We ran DD-RSH-CAM on Y3CuSnSe7 (P63) (on the lattice of La3CuSnSe7) and found that its calculated band gap is 2.48 eV. When monoclinic W2Nb2Te5Se3 (Pm, #6) is calculated with M06-SX, the calculated band gap is 0.00 eV. When cubic Sr2RuTlO6 (Fm-3m, #225) is calculated with WC (remark: not the ground state), the calculated band gap is 0.00 eV. We ran CAM-B3LYP on Cd2Mg2SSe3 (Amm2) and found that its calculated band gap is 5.08 eV. We ran r2SCAN on orthorhombic IrInS (Pmn21, #31) and found that its calculated band gap is 0.60 eV. When Na2CuAsSe4 (I-42m) (on the lattice of Na2CuAsS4) is calculated with HISS, the calculated band gap is 1.80 eV. We ran r2SCAN+D4 on tetragonal Li2AlInSe4 (I-4, #82) and found that its calculated band gap is 2.77 eV. We ran PBEsol on indium nitride (InN) (strained +1.8% in shear between [1-100] and [11-20]) and found that its calculated band gap is 0.00 eV. When unstrained InN (wurtzite, P63mc) is measured, the band gap is 0.7 eV (298 K, approximate). When monoclinic Ta9Sn2Pb (C2/m, #12) ((100) plane strained biaxially by -3.6%, remaining dimensions unchanged) is calculated with r2SCAN, the calculated band gap is 0.00 eV. When hexagonal Ti4GaC2As (P-6m2, #187) is calculated with HSE06, the calculated band gap is 0.00 eV. We ran HSE06 on rhombohedral YScIn2N4 (R3m, #160) (under uniaxial strain of -3% in the [0001] direction, other dimensions fixed) and found that its calculated band gap is 2.30 eV. When Sc2ZrCu3 (P4/mmm) is calculated with PBEsol, the calculated band gap is 0.00 eV. We ran PBEsol on trigonal ScGaAl2N4 (P3m1, #156) (uniaxial [0001] strain of -1.5%) and found that its calculated band gap is 3.03 eV. When orthorhombic MoPt3 (Pmmn, #59) is calculated with HISS, the calculated band gap is 0.00 eV. We ran HSE06 on InCl (Cmcm) (+0.75% biaxial strain in the (001) plane) and found that its calculated band gap is 1.74 eV. When perovskite potassium tantalate is calculated with MGGAC, the calculated band gap is 2.74 eV. Experimentally, it has a band gap of 3.6 eV (perovskite). We ran GW (G0W0@r2SCAN) on orthorhombic selenium (Se) (C2221, #20) and found that its calculated band gap is 2.32 eV. In experiments on Se (hexagonal selenium, P3121), the band gap is 1.8 eV (quoted experimental value). When trigonal Sc2InGaN4 (P3m1, #156) (uniaxial [0001] strain of -0.8%) is calculated with evGW0@r2SCAN, the calculated band gap is 2.56 eV. We ran HSE06 on LaRuRh2B (P4/mmm) (on the lattice of ScRuRh2B) and found that its calculated band gap is 0.00 eV. We ran LDA on RbNaLiSb (R3m) (remark: doubtful: the gap is so narrow that the bands may be crossed or inverted) and found that its calculated band gap is 0.06 eV. When cubic LaCu3B (Pm-3m, #221) (at the lattice parameters of LaRh3B) is calculated with HSE06, the calculated band gap is 0.00 eV. When orthorhombic YGaAl2N4 (Pmm2, #25) is calculated with DD-r2SCANH, the calculated band gap is 3.55 eV. When cubic Ru3Si (Fm-3m, #225) (at the lattice parameters of Fe3Si) is calculated with HSE06 (remark: doubtful), the calculated band gap is 0.24 eV. When monoclinic CsInCl2 (C2/c, #15) (at the lattice parameters of CsInBr2) is calculated with rSCAN, the calculated band gap is 3.04 eV.